DFT-PBE run on KHg₂ in Imma, +1.2% strain applied along the [100] axis finished: lattice constant a = 5.435 Å, lattice constant b = 8.167 Å, lattice constant c = 9.342 Å, density = 7.053 g/cm³, mean distance to the nearest neighbour = 3.324 Å, shortest distance from Hg to its first shell of neighbours = 3.154 Å; vs lab value: KHg2 (Imma): a = 5.16, b = 8.1, c = 8.77 Å (diffraction, on the paper's own axes); unstrained KHg2 (α, KHg2 type, orthorhombic, Imma): density = 7.95 g/cm³
DFT (LDA) run on Ga₃AlN₄ in P3m1, +1% biaxial strain parallel to (0001) finished: lattice constant a = 3.171 Å, lattice constant c = 10.15 Å, density = 5.485 g/cm³, mean distance to the nearest neighbour = 1.920 Å, shortest distance from Ga to its first shell of neighbours = 1.933 Å, longest distance from Ga to its first shell of neighbours = 1.946 Å